DFT results

Mo3Fe3Al2C2 [P-4m2] | DFT-PBE | lattice constant a 4.002 Å | lattice constant c 7.914 Å
Ti2N2O(0 1 0) slab [Cmc21], 9.0 Å film | DFT (LDA) | theoretical band gap 2.0 eV
ScInN2 [P3m1] | PET-OMat-S (machine-learned potential) | shear modulus (Hill average) 50.11 GPa | Young's modulus (Hill average) 133.0 GPa | elastic constant C11 211.4 GPa | elastic constant C12 105.2 GPa | elastic constant C13 90.92 GPa | elastic constant C33 166.7 GPa
SnGe2SeTe2 [P3m1], In atom occupying a Ge lattice site (InGe) (next to 6 Te), 1 in 8 | DFT (LDA) | lattice constant a 4.152 Å | lattice constant c 10.33 Å | mean distance from the doped site to its 6 nearest neighbours 3.021 Å | change in volume per atom 0.162 %
HfTaN2 [P-6m2], neutral Hf vacancy defect (VHf), 36-atom cell, from the pure elements | PET-MAD-S 1.6 (machine-learned potential) | defect formation energy 1.8 eV
In2PSb [R3m], Te atom occupying a Sb lattice site (TeSb), 1 in 7 | DFT-PBE | density of states within about 0.4 eV of the Fermi level 0.118 states/eV per atom
alpha-Si3N4 | HSE06@PBE | theoretical widest gap near the Fermi level 6.128 eV | theoretical gap between filled and empty levels 6.128 eV [observed: optical gap 5.6 eV (powder, diffuse reflectance edge)]
P, substitutional O atom (OP) in a sheet, under +0.8% of biaxial strain in its plane, 1 in 32 | MACE-MPA-0 (machine-learned potential) | substitution energy -1.0 eV
AuCuSn8 [C222], (010) surface, 17.6 Å film | DFT-PBE (remark: doubtful) | density of states within about 0.2 eV of the Fermi level 0.506 states/eV per atom
Bh CoPt | PET-OMat-S (machine-learned potential) | volume 14 Å³ per atom [observed: CoPt (P4/mmm): volume 13.34 Å³/atom (diffraction)]
MgCd3O4(0 1 0) slab [Amm2], 4.3 Å film | DFT-PBE | work function 5.3 eV
marcasite FeS2 [Pnnm], neutral interstitial H (H_{i}), 24-atom cell | r²SCAN+rVV10 (remark: doubtful: the moment doesn't fit the electron count, so bands are partly filled on this k-mesh) | net spin moment of the cell 0.778 μB | largest spin moment on one atom 0.632 μB
InAl3N4 [P3m1] | DFT-PBEsol | lattice constant a 3.206 Å | lattice constant c 20.92 Å
CeCu2SiGe [I4mm] | DFT-PBEsol (remark: doubtful: it includes the strain energy of another functional's geometry) | energy of formation -0.6 eV per atom
Hf3Zr2N5 [R-3m], neutral Hf-on-Zr antisite (HfZr), 30-atom cell | r²SCAN+SOC | density of states within about 0.4 eV of the Fermi level 0.292 states/eV per atom
HgTeWO6 [P-421m], vanadium atom occupying a Te lattice site, 1 in 4 | DFT-PBE (remark: doubtful) | substitution energy -2.7 eV
CuAu-ordered InGaSb2, neutral In vacancy defect (VIn), 32-atom cell | DFT-PBE | net spin moment of the cell 1.01 μB | largest spin moment on one atom 0.059 μB
Mg4ZnO5(1 1 0) slab [C2/m], 11.3 Å film | MACE-MPA-0 (machine-learned potential) | surface energy 2.1 J/m²
InBP2 [R3m], Sn atom occupying an In lattice site (SnIn), 1 in 7 | DFT-PBEsol | substitution energy 0.5 eV
CsCl-type RhIn [Pm-3m], (110) surface, 13.5 Å film | MACE-MPA-0 (machine-learned potential) | surface energy 1.1 J/m²
LiMgN [Pnma], (001) surface, 5.0 Å film | DFT-PBEsol | mean distance to the nearest neighbour 1.970 Å | distance between the film's outermost nuclei 4.226 Å | shortest distance between two atoms 1.847 Å
BaSrSi4 [I-4m2], (100) surface, 9.0 Å film | DFT-PBEsol | density of states within about 0.2 eV of the Fermi level 0.393 states/eV per atom
SnSiO4 [P-421m] | DFT (r2SCAN) (remark: doubtful: it includes the strain energy of another functional's geometry) | energy of formation -2.3 eV per atom
Cs4PBr [R-3m] | PET-OMat-S (machine-learned potential) | shear modulus (Hill average) 3.51 GPa | Young's modulus (Hill average) 9.09 GPa | elastic constant C11 12.73 GPa | elastic constant C12 5.86 GPa | elastic constant C13 4.81 GPa | elastic constant C33 10.52 GPa